First-principles data

Measurements on GaCuI4 (I-4) at ambient pressure find a volume of 35.91 Å³/atom (diffraction). GaCuI4 (space group P2/m) (under 4.5 GPa) was studied in r2SCAN+D3(BJ), where its volume per atom equals 27.1 Å³/atom. Within r2SCAN, GaIn2NAs2 (space group P3m1) is found to have a DOS near EF (about ±0.2 eV) of 0.145 states/eV per atom.